Calculated properties

trigonal Te (P3221), at 1.5 GPa by PBE+D3(BJ) -> lowest Γ-point phonon frequency excluding acoustic modes (imaginary reported as negative) 80.62 1/cm
ordered SnS1.75Te0.25 (P3m1, no. 156), ε_biax = +1.5% in the (0001) plane by r²SCAN+D3(BJ) -> strain perpendicular to the (0001) plane -1.110 %
27R-SiC (R3m) by PBE0 -> theoretical energy gap 3.65 eV [observed: SiC (hexagonal, P63mc): band gap 3.0 eV (293 K)]
TiSi (titanium silicide) (Cmmm, no. 65), +1.12% [010]/[001] shear strain by PET-OMAD-S (machine-learned potential) -> strain energy 0.205 meV atom⁻¹, shearing stress (τ) 0.330 GPa
SrY2CoO5 (strontium yttrium cobalt oxide) (Immm, no. 71), ferromagnetic by PBEsol -> near-Fermi-level density of states (DOS, window half-width ≈ 0.4 eV) 0.175 states/eV per atom, spin polarisation near the Fermi level -45.49 %, largest atomic spin magnetic moment 1.703 Bohr magnetons
ScIn2GaO6 (P-6m2) by PBE -> polycrystalline shear modulus in the Voigt-Reuss-Hill approximation 64.30 GPa, VRH-averaged elastic modulus E 170.0 GPa, single-crystal elastic constant C11 247.9 GPa, single-crystal elastic constant C12 144.8 GPa, single-crystal elastic constant C13 101.5 GPa
WGeSi (I4mm, no. 107), ε_biax = -2% in the (001) plane by PET-OMat-S (machine-learned potential) -> atomic volume 14.1 A^3/atom
InGaAl2O6 (R3) by SevenNet-0 (machine-learned potential) (remark: without LO-TO splitting) -> ω_max(Γ) 662 1/cm
Zn4S3Se (Pm) by PET-OMat-S (machine-learned potential) -> atomic volume 21.0 A^3/atom
Sr2BiTaO6 (Pmm2), at 2 GPa by r2SCAN (remark: doubtful) -> average electron effective mass 2.89 m0
Zr5CrSb2 (I4/mcm) by PBE -> largest atomic spin magnetic moment 0.000 Bohr magnetons
ordered SnSe0.4Te0.6 (R-3m, no. 166), [0001] axis strained uniaxially by +1.2% by r2SCAN -> strain energy 0.590 meV atom⁻¹, uniaxial normal stress (compression negative) 0.557 GPa
Pb2TeS (P4/mmm), +5.4% shear strain between [110] and [001] by PBE (remark: doubtful: the gap is so narrow that the bands may be crossed or inverted) -> theoretical energy gap 0.04 eV
ordered AlP0.75As0.25 (Pmm2, no. 25) by HSE06@PBE -> theoretical energy gap 2.01 eV
InSbO2Se2 (Cmmm, no. 65) by MACE-MPA-0 (machine-learned potential) (remark: doubtful: it relaxed to a cell whose proportions differ from the given one's by over 8%) -> formation energy from the elements -0.79 eV per atom
BiSbSTe2 (Pm, no. 6) by HSE06@PBE (remark: doubtful: the step to a band edge, which was taken from another method's bands, may not hold here) -> theoretical minimum direct band gap 0.557 eV
Hf2Si2PI (P4mm, no. 99), [001] axis strained uniaxially by +2% by PBEsol -> average transverse strain -0.318 %
ZrVS4 (P-3m1), -0.5% biaxial strain in the (0001) plane by PBE+D3(BJ) -> largest atomic spin magnetic moment 0.994 Bohr magnetons, strain energy 0.468 meV atom⁻¹, average in-plane normal stress (+ tensile, − compressive) -0.806 GPa
FeCuSeTe (Pmm2, no. 25) by MACE-MPA-0 (machine-learned potential) (remark: doubtful: it includes the strain energy of another functional's geometry) -> formation energy from the elements -0.10 eV per atom
Li2ClF (P4/mmm, no. 123) by PBE (remark: without LO-TO splitting) -> ω_max(Γ) 476 1/cm
MgS (magnesium sulfide) (P63mc, no. 186), 3 GPa by r2SCAN -> theoretical energy gap 4.41 eV
SrCeO3 (P3m1), +2.4% biaxial strain in the (0001) plane by PBE -> theoretical energy gap 1.75 eV
NbW2 intermetallic (I4/mmm, no. 139), +1.6% biaxial (001) strain at constant perpendicular cell length by PBEsol -> near-Fermi-level density of states (DOS, window half-width ≈ 0.2 eV) 0.432 states/eV per atom
CaCO3 (Pnma, no. 62), [001] axis strained uniaxially by +1% by PBE -> cell parameter a 6.639 Å, length of lattice vector b 8.496 Å, c 4.588 Å, ρ 2.569 g/cm^3, average nearest-neighbour interatomic distance 1.515 Å, shortest Ca–neighbor distance in the first coordination shell 2.387 Å [observed: CaCO3 (Pnma): a = 7.15, b = 8.48, c = 4.13 Å (diffraction, on the paper's own axes); unstrained CaCO3 (aragonite, Pnma): density 2.9 g/cm³ (specific gravity, rounded)]